Within r2SCAN+DMFT at 600 K with U = 4 eV, paramagnetic, with an assumed rate for phonons, Mg2IrTcO6 (space group Pc) (u: 4.0, double counting: following, bands: r2scan, kelvin: 600) (remark: with mostly assumed scattering) is found to have a paramagnet's resistivity at 600 K by DMFT of 317 μΩ cm and a paramagnet's Seebeck coefficient at 600 K by DMFT of 31 μV/K.
CsGaP2 (space group P212121) was studied in r2SCAN, where its volume equals 28 Å³ per atom.
Within r2SCAN+U, LiPtCrO4 (space group P4122) is found to have a largest atomic moment of 2.43 μB, a magnetisation of 0.00 T and a lead of parallel spins over the best other order of -13 meV per magnetic atom.
Ag2BeO4Si (space group P1) was studied in r2SCAN, where its volume equals 11 Å³ per atom.
α-ruthenium tetraphosphide (space group P21/c) was studied in r2SCAN, where its formation energy equals -0.5 eV per atom.
Within r2SCAN, Ti4N3 (space group R-3m) is found to have a spread of the superconducting gap over the Fermi surface in r2SCAN, with any correction for spin-orbit coupling of 52 %, a London penetration depth without defects in r2SCAN, with any correction for spin-orbit coupling of 67 nm, a coherence length without defects in r2SCAN, with any correction for spin-orbit coupling of 118 nm, a product of λ and the phonons' mean square energy in r2SCAN, with any correction for spin-orbit coupling of 949 meV² and a logarithmic mean energy of the phonons that couple in r2SCAN, with any correction for spin-orbit coupling of 34.7 meV.
B3Ru (space group P-6m2) was studied in r2SCAN, where its formation energy equals -0.2 eV per atom.
Within HSE06, BiTeI (bismuth tellurium iodide) (space group F-43m) (temperature: 300) is found to have a lattice thermal conductivity in its best direction at 300 K by the Boltzmann equation in HSE06 of 0.59 W/(m K), a mean lattice thermal conductivity with one isotope of each element at 300 K by the Boltzmann equation in HSE06 of 0.59 W/(m K), a share of the heat-carrying phonons' scattering that is by four-phonon collisions at 300 K by the Boltzmann equation in HSE06 of 14.0 %, a free path beyond which half of the heat is carried at 300 K by the Boltzmann equation in HSE06 of 45.6 nm, a lattice thermal conductivity along a at 300 K by the Boltzmann equation in HSE06 of 0.59 W/(m K) and a lattice thermal conductivity along b at 300 K by the Boltzmann equation in HSE06 of 0.59 W/(m K). Experiment gives BiTeI (P3m1) a thermal conductivity of 0.86 W/(m K) (in the basal plane, 295 K, less the electrons' part).
Within r2SCAN+U, Cu2LaO4 (space group C2/m) is found to have a shear modulus of 42 GPa.
Within r2SCAN+rVV10, CsAu3SnSi2Te6 (space group P3) is found to have a magnetic moment of 0.0 μB per atom.
Within HSE06, HfO6Pt2 (space group Pnnm) is found to have a calculated band gap of 2.3 eV.
Within r2SCAN, CoFeNi2 (space group P4/mmm) is found to have a density of 8.79 g/cm³, an energy above competing phases of 194 meV/atom and a states at Fermi level of 1.00 per eV per atom.
(NO)(PF6) (nitrosyl hexafluorophosphate) (space group R3) was studied in a learned potential, harmonic, on a structure that the potential relaxed and DFT didn't, where its lowest optical phonon at Γ (negative if imaginary) by a learned potential equals -34 cm⁻¹, its highest phonon at Γ without the LO shift by a learned potential equals 2427 cm⁻¹, its lowest phonon among the waves that double the cell (negative if imaginary) by a learned potential equals -35 cm⁻¹, its most imaginary phonon (negative, or 0 if there is none) by a learned potential equals -40 cm⁻¹ and its top of the phonon spectrum by a learned potential equals 2429 cm⁻¹.
CuIn3Se5 (space group P1) was studied in an optimally tuned hybrid (PBE-based, with a spin-orbit correction), where its calculated excess of the least direct gap over the band gap, by the optimally tuned hybrid equals 0.00 eV.
Tl4HgZn5Te8 (space group C2) was studied in r2SCAN, where its formation energy equals -0.4 eV per atom.
Au9CaPtY4 (space group I4mm) was studied in r2SCAN, where its volume equals 21 Å³ per atom.
Ag3Sc2V3O12 (space group Ia-3d) was studied in r2SCAN, where its formation energy equals -2.4 eV per atom.
Within r2SCAN, Mg3Sb2 (space group P2/m) is found to have a bulk modulus of 40 GPa. As measured, Mg3Sb2 (trigonal CaAl2Si2-type, P-3m1) has a bulk modulus of 38 GPa (300 K, equation of state fit to powder XRD).
Al13N14Sc (space group P3) was studied in r2SCAN, where its shear modulus equals 121 GPa and its Young's modulus equals 303 GPa.
C3OSc3Zr (space group Pm-3m) was studied in anisotropic Eliashberg theory in PBEsol, where its superconducting temperature by anisotropic Eliashberg theory equals 2.7 K.
FLiMgO4Ta2 (space group P-6c2) was studied in HSE06, where its calculated band gap equals 2.7 eV.
Li2In2AlGe2As (space group Cmc21) was studied in Meep, on r2SCAN with the gap of HSE06, where its wire grid's extinction ratio at 365 nm equals 46.8 dB and its wire grid's transmittance at 365 nm equals 61 %.
BN (space group Imm2) was studied in a learned potential, at 300 K with vibrations, on a structure that the potential relaxed and DFT didn't, where its volume at 300 K with vibrations by a learned potential equals 10.62 Å³ per atom. Measurements on BN (F-43m) find a volume of 5.91 Å³/atom (diffraction).
GeTi3 (space group Pm-3m) was studied in isotropic Eliashberg theory in r2SCAN, where its superconducting temperature by isotropic Eliashberg theory equals 3.0 K.